hexagonal Sr9Te2SeC9 [P-62m]
functional: DFT-PBEsol
volume: 23.1 Å³/atom

rhombohedral In3GaSe4 [R3m]
functional: PET-MAD-S 1.6+D3(BJ) (machine-learned potential)
volume: 28.0 Å³/atom

trigonal Sn5S4Se6 [P3m1]
functional: rev-vdW-DF2
volume: 25.0 Å³/atom

hexagonal Zr3ReAl3Si2 [P-62m], under uniaxial strain of +2% in the [0001] direction
functional: DFT-HSE06
volume: 17.3 Å³/atom

MgSiO3 post-perovskite [Cmcm]
functional: DFT-r2SCAN
volume: 8.1 Å³/atom
experiment: MgSiO3 (Pbca): volume 10.40 Å³/atom (diffraction)

Pb3CdSe4 [Amm2]
functional: rev-vdW-DF2
volume: 27.7 Å³/atom

tetragonal Hf5AlRh4 [P4/mmm], pressurized to 1.5 GPa
functional: DFT-r2SCAN
volume: 17.2 Å³/atom

tetragonal NiPtCuAl5 [P4mm]
functional: PET-OMat-S (machine-learned potential)
volume: 14.2 Å³/atom

orthorhombic CI3F [Pnma], pressurized to 3 GPa
functional: rVV10
volume: 26.8 Å³/atom

orthorhombic LuGa2Al4P7 [Imm2]
functional: DFT-PBEsol
volume: 21.4 Å³/atom

tetragonal BaCaCuZn4Ge3 [P-4m2]
functional: DFT-r2SCAN
volume: 19.7 Å³/atom

rhombohedral magnesium germanium nitride [R-3m], under uniaxial strain of +1% in the [1-100] direction
functional: DFT-PBEsol
volume: 9.5 Å³/atom